Simulation summary

| Formula | Space group | Case | Functional | Result | measured |
|---|---|---|---|---|---|
| Na₂CoF₅ | No. 15 | - | PBE+U | net spin moment 0.00 μ_B/atom | - |
| rock-salt CaSe | - | - | r2SCAN meta-GGA | ε(0) 11.0 | static permittivity 7.8 |
| SbNbO₄ | No. 65 | - | GGA-PBEsol | formation energy -1.98 eV atom⁻¹ | - |
| NbAl | No. 65 | - | GGA-PBE | crystallographic density D_x 5.917 g/cm³; mean NN distance 2.822 Å; lattice constant a 3.701 Å; lattice parameter b 4.267 Å; unit-cell edge length c 4.261 Å; average distance from the Nb site to its 12 nearest neighbors 2.887 Å | - |
| Cr₃Ga | No. 223 | - | GGA-PBEsol | formation energy -0.08 eV atom⁻¹ | formation enthalpy -47.2 kJ/mol, or -0.1223 eV/atom (powder, 298 K, direct synthesis calorimetry) |
| K₂As₂SnS₆ | No. 147 | +1.5% uniaxial strain along [11-20], other dimensions held | PET-OMat-S (machine-learned potential) | elastic strain energy 1.235 meV atom⁻¹; tension-positive uniaxial stress 0.973 GPa | - |
| Rb₂PbClF₆ | No. 225 | - | GGA-PBEsol | cell volume per atom 21.6 Å³/atom | - |
| HfZr2SiO8 | Pmm2 | - | GGA-PBE | crystallographic density D_x 6.504 g/cm³; mean NN distance 1.989 Å; lattice constant a 3.485 Å; lattice parameter b 3.516 Å; unit-cell edge length c 10.77 Å; average distance from the Si site to its 4 nearest neighbors 1.915 Å | - |
| Sn₂Si₂CGe₃ | No. 6 | - | r2SCAN meta-GGA | cell volume per atom 21.4 Å³/atom | - |
| SnSi₂CGe₂ | No. 44 | +2.4% biaxial strain in the (010) plane | GGA-PBE | lattice constant a 3.929 Å; lattice parameter b 11.20 Å; unit-cell edge length c 5.549 Å; crystallographic density D_x 4.518 g/cm³; mean NN distance 2.153 Å; min. C–1NN distance 1.899 Å | - |
| ScCu₂InO₄ | No. 12 | -1.5% uniaxial strain along [001] | GGA-PBEsol | m_e* 0.51 m_e | - |
| Nb₆Mn₁₆Ge₇ | No. 225 | - | GGA-PBE | maximum local spin moment 1.770 Bohr magnetons | - |